Simulation summary

crystal	symmetry	case	theory	remark	result	experiment
In5Ga3Sb8	C2/m	-	hybrid DFT (HSE06)	-	formation energy 0.03 eV per atom	-
Ag1 Au1 Ga2 O4	C2, no. 5	-	r2SCAN+D3(BJ)	-	density 6.937 g/cm³; mean distance to the nearest neighbour 1.916 Å; lattice constant a 6.910 Å; lattice constant b 7.065 Å; lattice constant c 5.494 Å; β of the conventional cell 114.9 °	-
AgGaTe2	Ima2	-	mBEEF	doubtful: it includes the strain energy of another functional's geometry	energy relative to the P-4m2 order 37.80 meV/atom	-
C₁₆H₂₂Br₆F₂Sb₂Sn	P1̄, no. 2	-	HSE06+D3(BJ)	-	volume 13.9 Å³ per atom	-
Hf1 O2 Ti1 Zr2	P1, no. 1	pressurized to 6 GPa	HSE03	-	volume 14.4 Å³ per atom	-
anatase-type ZrO₂	-	-	rigid-ion Morse (force field)	-	volume 14.2 Å³ per atom	ZrO2 (P21/c): volume 11.70 Å³/atom (diffraction)
Ta1 W5	P4/mmm, no. 123	(001)-plane biaxial strain: +1%	DFT (r2SCAN)	-	density of states within about 0.2 eV of the Fermi level 0.354 states/eV per atom; energy relative to the unstrained cell 5.017 meV/atom; mean in-plane stress, positive in tension 4.953 GPa	-
HfSn2S4Se2	P-3m1	-	r2SCAN+D3(BJ)	-	volume 23.8 Å³ per atom	-
Al1 Co1 Ni1	P3m1, no. 156	-	DFT (PBEsol)	-	volume 11.8 Å³ per atom	-
P1 S5 W1	C2/c, no. 15	-	hybrid DFT (HSE06)	-	theoretical band gap 0.00 eV	-
C4 Ge1 Si3	Amm2, no. 38	pressurized to 3 GPa	DFT (PBEsol)	-	volume 11.0 Å³ per atom	-
PuGa3	Pm-3m	-	hybrid DFT (HSE06)	doubtful: the cells may be in different spin or electronic states, so their differences needn't come from the stated change	density of states within about 0.4 eV of the Fermi level 0.542 states/eV per atom; largest spin moment on one atom 5.179 μB	-
Ca1 N1 O2 Ta1	P4/mmm, no. 123	-	DFT (PBEsol)	-	lowest optical phonon at the zone centre (negative if imaginary) -288.4 cm⁻¹	-
gamma-TeO₂	-	uniaxial [001] strain of +1%	HSE06+BSE	-	binding energy of the lowest direct exciton 0.493 eV; energy of the lowest bright exciton 4.055 eV; onset of strong absorption (10 per μm) 3.877 eV; reflectance at 589 nm 16.18 %; refractive index at 589 nm 2.345	unstrained TeO2 (P41212): refractive index 2.35
Ga5AlP5As	P3m1	-	DFT-LDA	-	hole mass (harmonic mean over directions) 0.232 m_e	-
LiVPtZn	F-43m	-	DFT (r2SCAN)	-	volume 13.3 Å³ per atom	-